Calculated properties

A neutral Zn vacancy in SrIrNiZn in R3m (32-atom cell) was studied in HSEsol, where its near-Fermi-level density of states (DOS, window half-width ≈ 0.4 eV) equals 0.358 states/eV per atom.
Within SevenNet-0 (machine-learned potential), La5NO2Se4 in C2/m, No. 12 is found to have a polycrystalline shear modulus in the Voigt-Reuss-Hill approximation of 30.43 GPa, an E_Hill of 78.81 GPa, a highest Γ-point phonon frequency of the simulation cell of 458.9 1/cm, a Voigt-Reuss-Hill Poisson ratio ν_VRH of 0.295, a polycrystalline longitudinal sound velocity of 4.144 km s⁻¹ and a transverse elastic wave velocity in the polycrystal of 2.234 km s⁻¹.
K2MnI3Cl3 in Fmm2 was studied in DFT-LDA, where its computed band gap E_g equals 0.00 eV.
Within HSE, Si_Mn in manganese diboride (MnB2) in P6/mmm, No. 191 (1 in 8) (remark: not the ground state) is found to have a near-Fermi-level density of states (DOS, window half-width ≈ 0.4 eV) of 0.230 states/eV per atom, a spin polarization near the Fermi level of 45.52 %, a net magnetic moment of the simulation cell (spin only) of 21.95 Bohr magnetons and a maximum atom-resolved spin moment of 3.316 Bohr magnetons.
Within r2SCAN+D3(BJ), a (100) slab of Cs2MoOF5 in I4mm, No. 107 (9.7 Å film) is found to have a maximum atom-resolved spin moment of 0.522 Bohr magnetons.
Neutral Ga_P in Ga3AlPAs3 in P3m1, No. 156 (32-atom cell, from the pure elements) was studied in SevenNet-l3i5+D3(BJ) (machine-learned potential), where its formation energy equals 1.58 eV.
Ba4N4ClF in C2, No. 5 was studied in vdW-DF-C09 (remark: doubtful: it includes the strain energy of another functional's geometry), where its ΔH_mix relative to Ba2N2F (C2/c) and Ba2N2Cl (C2/c) equals 26.57 meV per atom.
Sn_In (site 2 of 2) in Sc12ZrIn3 in P4/mmm, No. 123 (1 in 6) was studied in DFT-LDA (remark: doubtful: it includes the strain energy of another functional's geometry), where its substitutional energy equals -0.56 eV.
Neutral Va_Al in aluminium antimonide (AlSb) in P4_2/mnm, No. 136 (32-atom cell) was studied in HSE, where its computed largest gap near E_F equals 1.015 eV and its computed gap between the highest occupied and lowest unoccupied levels equals 0.000 eV. Experimentally, undoped AlSb (F-43m) has a band gap of 1.58 eV (indirect).
Within GGA-PBEsol, the (100) surface of Nb8Mn in I4/mmm (14.5 Å film) is found to have a near-Fermi-level density of states (DOS, window half-width ≈ 0.2 eV) of 1.041 states/eV per atom.
Se substituting for O (next to 2 Ti) in Ruddlesden-Popper Sr2TiO4 in I4/mmm (1 in 20) was studied in RS-DDH, where its computed largest gap near E_F equals 3.362 eV and its computed gap between the highest occupied and lowest unoccupied levels equals 3.362 eV. In experiments on undoped Sr2TiO4 (I4/mmm), the band gap is 3.52 eV (powder, 295 K, diffuse reflectance).
Sn3Ge2Si in Cm was studied in PET-OMAD-S (machine-learned potential), where its mean atomic volume equals 27.9 A^3/atom.
Within r²SCAN, the (0001) surface of Au3AgSn3 in R-3 (11.5 Å film) is found to have a mean nearest-neighbor separation of 2.743 angstrom, a height difference between the highest and lowest nuclei in the film of 8.976 angstrom and a smallest interatomic separation of 2.714 angstrom.
A nanosheet of epsilon-indium(II) selenide (1 layer) was studied in HSE06@PBE, where its computed band gap E_g equals 2.30 eV. Measurements on InSe (P-6m2) find an optical gap of 1.9 eV (film, 2 layers, 300 K, photoluminescence).
Within GGA-PBEsol, the (10-10) surface of Y3NiCu2Al3 in P-62m (6.0 Å film) is found to have an electron work function of 2.92 eV.
F_O (site 4 of 7) in Na2ZrGe2O7 in P-1, No. 2 (1 in 14) was studied in GGA-PBEsol (remark: doubtful: differences from other cells or methods may come from unequal k-meshes, smearings or other settings), where its maximum atom-resolved spin moment equals 0.143 Bohr magnetons.
Within DFT-LDA, Sc2RuAl3 in P6_3/mmc, No. 194 is found to have a near-Fermi-level density of states (DOS, window half-width ≈ 0.4 eV) of 0.658 states/eV per atom.
Neutral Cu_i in strontium nitride hydride (Sr2NH) in R-3m, No. 166 (28-atom cell, from the pure elements) was studied in HSE, where its formation energy equals 2.77 eV.
Within r²SCAN, neutral Va_Ag (next to 6 Ag and 6 Cu) in Ag6Cu5Al in Amm2, No. 38 (36-atom cell) is found to have an average outward displacement of the defect's nearest neighbors of -0.072 angstrom and a largest displacement magnitude among host-lattice atoms of 0.316 angstrom.
Within DFT-LDA, a (010) slab of Y5TiN6 in C2/m, No. 12 (15.1 Å film) is found to have an electron work function of 2.64 eV.
Ga_Si in HfSn2SiO8 in I-4m2, No. 119 (1 in 4) was studied in GGA-PBEsol, where its net magnetic moment of the simulation cell (spin only) equals 0.994 Bohr magnetons and its maximum atom-resolved spin moment equals 0.078 Bohr magnetons.
Within HSE, a (100) slab of SrRuPF in P4/nmm, No. 129 (10.0 Å film) (remark: doubtful: it includes the strain energy of another functional's geometry) is found to have a surface energy per unit area of 1.27 J/m^2.
A nanosheet of Ga4Se3S in C2/m, No. 12 (3 layers) was studied in PBEsol+D3(BJ), where its effective mass of electrons equals 0.17 m0.
Within r²SCAN, Cr_Pt in L10 CoPt in P4/mmm, No. 123 (12.5% Cr) is found to have a near-Fermi-level density of states (DOS, window half-width ≈ 0.4 eV) of 0.954 states/eV per atom, a spin polarization near the Fermi level of -40.97 %, a net magnetic moment of the simulation cell (spin only) of 21.52 Bohr magnetons and a maximum atom-resolved spin moment of 2.717 Bohr magnetons.